Crystal, Symmetry, Case, Theory, Remark, Result, lab value
α-cristobalite GeO₂, -, -, DFT (PBE), -, V/N 15.8 Å³ per atom, GeO2 (P42/mnm): volume 9.22 Å³/atom (diffraction)
WMoS4, -, "sheet, +1% uniaxial strain along a shortest lattice vector", LAK, -, ionisation energy 6.06 eV, -
gray As, -, +2.4% axial strain in the [1-100] direction, PBE+D4, -, V/N 21.1 Å³ per atom, "unstrained As (R-3m): volume 21.30 Å³/atom (4 K, diffraction)"
ordered W₀.₅Mo₀.₅N, P-3m1, +1.5% axial strain in the [1-100] direction, PET-OMAD-S (machine-learned potential), -, E_strained − E_unstrained 2.542 meV atom⁻¹; σ_uniaxial (tensile > 0) 5.556 GPa, -
Au₆CdZrSe₆, R3, pressurized to 2 GPa, DFT (PBEsol), -, hole effective mass (harmonic mean over directions) 0.545 m0, -
δ-MoN, P63mc, -3% biaxial strain in the (0001) plane, PET-MAD-S 1.6 (machine-learned potential), -, V/N 9.7 Å³ per atom, unstrained MoN (P63mc): volume 10.01 Å³/atom (diffraction)
KNaTaNbO6, Pmmm, -, HSE06@PBE, -, computed bandgap energy 3.72 eV, -
In2GaSb3, P3m1, -1% uniaxial strain along [0001], DFT (PBEsol), -, mean ε_trans 0.257 %, -
HgZnSeTe, R3m, -, DFT (PBEsol), -, lowest zone-centre optic mode frequency (negative when imaginary) 22.88 cm-1, -
VPtTe₄, P2/m, -, DFT-LDA, doubtful: it includes the strain energy of another functional's geometry, heat of formation -0.26 eV per atom, -
NbSi, Cmmm, -, revPBE, -, average DOS within approximately ±0.2 eV of the Fermi level 0.529 states/eV per atom; average Fermi velocity 6.998 10⁵ m/s, -
Sr₂TiTaO₆, P4/mmm, -, r2SCAN meta-GGA, -, average DOS within approximately ±0.2 eV of the Fermi level 0.206 states/eV per atom, -
InBiTe, P3m1, -, DFT (PBEsol), -, V/N 30.7 Å³ per atom, -
YScAl2N4, Pmm2, -3% biaxial strain in the (001) plane, HSE03, -, computed Eg^dir 1.499 eV, -
2H-SiC, P6₃mc, wurtzite starting geometry, DFT (PBE), -, computed Eg^dir 3.942 eV, "SiC (3C, F-43m): smallest direct gap 6.0 eV (298 K)"
NiPb₃P₄, I-42m, -, RPBE, -, average DOS within approximately ±0.2 eV of the Fermi level 0.282 states/eV per atom, -
LaYAl2O6, P-3m1, -, AM05, doubtful: it includes the strain energy of another functional's geometry, heat of formation -3.09 eV per atom, -
NaPbFe₂F₉, C2/c, -, r2SCAN meta-GGA, -, maximum local spin moment 4.270 μ_B, -
Fe3Ge2, P-6m2, -, r2SCAN meta-GGA, doubtful, polycrystalline shear modulus in the Voigt-Reuss-Hill approximation 53.06 GPa; aggregate Young's modulus Y (VRH) 141.1 GPa; elastic stiffness c11 230.0 GPa; elastic stiffness c12 124.5 GPa; elastic stiffness c13 61.59 GPa; elastic stiffness c33 285.1 GPa, -
CdCu₃Sn₂O₈, Imm2, -, MACE-MPA-0 (machine-learned potential), -, B0 105 GPa, -
Sn3S5Se, P3m1, -, HSE06@PBE, -, computed bandgap energy 1.46 eV, -
H₂SeO₄, P2₁2₁2₁, -, DFT-LDA, -, CBM effective mass 0.61 m0, -
NdGa₃, Pm-3m, -, r2SCAN meta-GGA, -, heat of formation -0.51 eV per atom, -
SnGe2Si3N8, C2, -2.4% biaxial strain in the (001) plane, DFT (PBE), -, E_strained − E_unstrained 18.12 meV atom⁻¹; mean in-plane stress (negative in compression) -10.41 GPa, -
Mn2Fe2PdNi3, Pmmm, +1.5% uniaxial strain along [010], AM05, -, net spin moment 1.84 μB per atom, -
alpha-Cs3Sb2Cl9, P-3m1, -, PBE+D4, -, heat of formation -1.57 eV per atom, -
cubic SrTiO3, Pm-3m, -1% uniaxial strain along [110], rigid-ion Morse (force field), -, E_strained − E_unstrained 0.979 meV atom⁻¹; σ_uniaxial (tensile > 0) -2.616 GPa, -
W₃VS₈, Imm2, +0.5% axial strain in the [100] direction, PBE+D3(BJ), -, lattice constant a 3.167 angstrom; unit cell dimension b 23.83 angstrom; unit-cell edge length c 5.457 angstrom; ρ 6.927 g/cc; mean nearest-neighbour distance 2.381 angstrom; minimum first-shell coordination distance d_min of W 2.381 angstrom, -
PbZnSeTe, R3m, -, vdW-DF, -, computed Eg^dir 0.973 eV, -
NiCu, P-6m2, biaxially strained by -2% in the (0001) plane, DFT-LDA, doubtful, average DOS within approximately ±0.2 eV of the Fermi level 1.172 states/eV per atom, -
Hf₂CN, R-3m, "(0001) plane strained biaxially by +1%, remaining dimensions unchanged", DFT (PBEsol), -, average DOS within approximately ±0.2 eV of the Fermi level 0.223 states/eV per atom; average Fermi velocity 8.994 10⁵ m/s; mean in-plane stress (negative in compression) 6.409 GPa, -
WRh, P4/mmm, -, r2SCAN meta-GGA, -, V/N 14.6 Å³ per atom, -